First-principles data

PBEsol+DMFT predicts that PbCo₂Ge₂ in P3̄m1, trigonal has a largest long-lived d-shell local moment in the paramagnetic state of 0.177 Bohr magnetons, a maximum equal-time d-shell moment of 1.374 Bohr magnetons and a quasiparticle mass enhancement of 1.377.
HSE06 predicts that NaGaO₂ (sodium metagallate) in I4̄2d, tetragonal ((100) plane strained biaxially by -2%) has a calculated bandgap energy of 4.57 eV.
GLLB-SC gives TlMgSb in P4/nmm, tetragonal an average electron effective mass of 0.23 m_0.
HISS gives CaAu2Si2 in I4/mmm a calculated bandgap energy of 0.00 eV.
PBEsol gives AgZrCd in P6₃/mmc, hexagonal a density of electronic states g(E) within roughly 0.2 eV on either side of the Fermi level of 0.460 states/eV per atom, a Voigt–Reuss–Hill shear modulus of 42.11 GPa, a Young's modulus (Voigt–Reuss–Hill average) of 111.9 GPa, a c11 of 203.6 GPa, a c12 of 74.91 GPa and a c13 of 55.74 GPa.
r2SCAN gives HgPdTl₂Cl₆ in C2/m, monoclinic an average electron effective mass of 1.64 m_0.
PBEsol predicts that B₂NP in Pmn2₁, orthorhombic (remark: without LO-TO splitting) has a highest Γ-point phonon frequency of 996 cm⁻¹.
AM05 gives Cs2NaNbSe4 in I-42m a V/N of 35.8 A^3/atom.
AM05+U predicts that VTl2F4 in I4/mmm (+2.4% biaxial strain in the (001) plane) has a net magnetization of 0.43 μ_B/atom.
rev-vdW-DF2 predicts that Sr2SbSnP in P21/m has an average electron effective mass of 0.18 m_0.
PBEsol+D3(BJ) predicts that AgAlSe2 in P-4m2 has a calculated direct band gap of 0.747 eV. When AgAlSe2 (chalcopyrite, I-42d) is measured, the band gap is 2.55 eV.
LDA predicts that GaIn₃S₃Se₃ in R3, rhombohedral has a formation energy from the elements of -0.55 eV/atom.
r2SCAN gives AlAu₂La in R3̄m, rhombohedral a D_calc of 10.23 g/cm³, a mean nearest-neighbour (NN) spacing of 2.794 Å, a lattice constant a of 4.413 Å, a lattice parameter c of 16.16 Å and an average distance from the Au site to its 10 nearest neighbors of 2.995 Å.
r2SCAN+D3(BJ)-ATM predicts that anatase (titania) (applied [001]–[100] shear of +3%) has a calculated bandgap energy of 2.52 eV. When unstrained TiO2 (I41/amd) is measured, the band gap is 3.4 eV.
TM gives In₄NSb₃ in Cm, monoclinic a calculated bandgap energy of 0.00 eV.
LDA gives CaBaF₄ in I4₁/amd, tetragonal a calculated direct band gap of 6.978 eV.
r2SCAN+D3(BJ) predicts that TiSnPtS6 in R3 (-2.4% biaxial strain in the (0001) plane) has an E(ε) − E(0) of 11.75 meV/atom and an average in-plane stress (tensile positive) of -3.849 GPa.
r2SCAN+D3(BJ) gives CH₄ (methane) in C2/c, monoclinic (at 2 GPa) a V/N of 7.0 A^3/atom.
LAK gives Ti4ZnInN2 in P-6m2 a density of electronic states g(E) within roughly 0.2 eV on either side of the Fermi level of 0.448 states/eV per atom.
PBEsol gives ZnK₄Sb₂ in R3̄m, rhombohedral ((101̄0) plane strained biaxially by -2%) (remark: without LO-TO splitting) a highest Γ-point phonon frequency of 290 cm⁻¹.
PET-MAD-S 1.6 (machine-learned potential) predicts that ScLa₄ in I4/m, tetragonal (remark: doubtful: it relaxed to a cell whose proportions differ from the given one's by over 8%) has a bulk modulus K of 34 GPa.
r2SCAN gives Nb6C2ON3 in Cm (-1.2% biaxial strain in the (001) plane) (remark: without LO-TO splitting) a highest Γ-point phonon frequency of 734 cm⁻¹.
DD-r2SCANH gives Bi₂O₂BrI in P4mm, tetragonal a calculated bandgap energy of 2.61 eV. Measurements on Bi2O2BrI (alloy, P4/nmm) find a band gap of 1.86 eV (optical absorption edge).
PBEsol predicts that In₂Au₂La in I4/mmm, tetragonal has a V/N of 23.4 A^3/atom.